Simulation summary

HISS run on delafossite copper indium oxide finished: calculated lowest direct bandgap = 3.691 eV
LDA run on GaB4P4Sb (space group Imm2) finished: volume = 14.0 Å³ per atom
HSE run on cubic rhenium trioxide finished: volume = 13.0 Å³ per atom; vs measured: volume 13.02 Å³/atom (diffraction)
LDA run on PbGeP2 (space group I-42d) finished: electronic density of states near the Fermi level (within about 0.2 eV) = 0.043 states/eV per atom
r²SCAN run on BeZn4Se2Te3 (space group Cm), 1 GPa (remark: without LO-TO splitting) finished: maximum zone-center phonon frequency (no LO-TO splitting) = 480 cm-1
LDA run on InGaB2As3Sb (space group Cm) (remark: doubtful: it includes the strain energy of another functional's geometry) finished: ΔEf = 0.13 eV atom⁻¹
GGA-PBEsol run on CsRbSe2 (space group Pmc2_1) finished: shear sound speed (polycrystalline) = 1.345 km s⁻¹, Debye temperature (elastic) = 136.8 K
DD-r2SCANH run on Ag2SrCdCl6 (space group R3) finished: calculated E_gap = 5.26 eV
GGA-PBEsol run on LaHg3Al (space group I4mm), -1% (001) biaxial strain finished: volume = 23.2 Å³ per atom
PET-MAD-S 1.6 (machine-learned potential) run on CsRbCu2BrCl3 (space group Cm) (remark: without LO-TO splitting) finished: maximum zone-center phonon frequency (no LO-TO splitting) = 234 cm-1
optB86b-vdW run on InAlBi2 (space group Pmmn), fixed InAlSb2 cell finished: electronic density of states near the Fermi level (within about 0.2 eV) = 0.393 states/eV per atom
HISS run on BaTiAs2 (space group P63/mmc), +2.4% biaxial strain in the (0001) plane finished: electronic density of states near the Fermi level (within about 0.2 eV) = 0.114 states/eV per atom, mean in-plane stress σ∥ (positive = tensile) = 2.608 GPa
GGA-PBEsol run on Li4Cl3Br (space group Pm-3m), +1.2% biaxial strain in the (001) plane finished: min. optical phonon freq. at Γ (imag. as negative) = 90.07 cm-1
r²SCAN run on In4AlPAs4 (space group R3m), -3% [11-20] uniaxial strain finished: min. optical phonon freq. at Γ (imag. as negative) = 33.81 cm-1
rVV10 run on Sn3SSe5 (space group R3), [1-100]–[11-20] shear strain: +3.6% (remark: doubtful: the gap is so narrow that the bands may be crossed or inverted) finished: calculated E_gap = 0.13 eV; vs measured: unstrained Sn3SSe5 (alloy, P-3m1): optical gap 1.41 eV (300 K, piezoreflectance)
PBEsol+SOC run on MnRuRhGe (space group F-43m) finished: electronic density of states near the Fermi level (within about 0.2 eV) = 0.591 states/eV per atom, maximum local spin moment = 3.325 μ_B, magnitude of the largest atomic orbital magnetic moment = 0.032 μ_B
r²SCAN run on Mg2Sb2O7 (space group C2/m) finished: volume = 13.6 Å³ per atom
r²SCAN run on CdZnGeO4 (space group Imma) finished: ΔEf = -1.51 eV atom⁻¹
rVV10 run on SnBi2S2Te2 (space group R3m) finished: volume = 30.8 Å³ per atom
PET-OMAD-S (machine-learned potential) run on Zr2Ti2BiSb (space group I4mm) finished: volume = 20.5 Å³ per atom
GGA-PBEsol run on K2ZnSiTe4 (space group I-42m) finished: Debye temperature (elastic) = 171.1 K
AM05 run on Y3InN (space group Pm-3m) finished: bulk modulus = 91 GPa
r²SCAN run on Ca3ZnAl3Ga2 (space group P-62m) finished: ΔEf = -0.41 eV atom⁻¹
r2SCAN+D3(BJ) run on Hf2TiS5Se (space group Cm), +1.5% [100] uniaxial strain (remark: without LO-TO splitting) finished: maximum zone-center phonon frequency (no LO-TO splitting) = 344 cm-1
TM run on Rb2KAt3 (space group P-3m1) finished: volume = 49.9 Å³ per atom
LDA run on Ti2InC (space group P6_3/mmc), (10-10) plane strained biaxially by +3.6%, remaining dimensions unchanged finished: electronic density of states near the Fermi level (within about 0.2 eV) = 0.343 states/eV per atom
GGA-PBEsol run on Pt3In2Cu (space group P-3m1) finished: ΔEf = -0.13 eV atom⁻¹
GGA-PBEsol run on β-lead dioxide (space group P4_2/mnm) finished: min. optical phonon freq. at Γ (imag. as negative) = 13.83 cm-1
LDA run on SrCaO4 (space group C2), +3% (001) biaxial strain finished: volume = 13.5 Å³ per atom
rVV10 run on LaHCl2 (space group R3m) finished: electron effective mass m* = 4.35 mₑ
r2SCAN+rVV10 run on ZrFeNiSi2 (space group I-4m2) finished: electronic density of states near the Fermi level (within about 0.2 eV) = 0.491 states/eV per atom
HSE run on NiCo2Al3 (space group P4/mmm) finished: volume = 11.3 Å³ per atom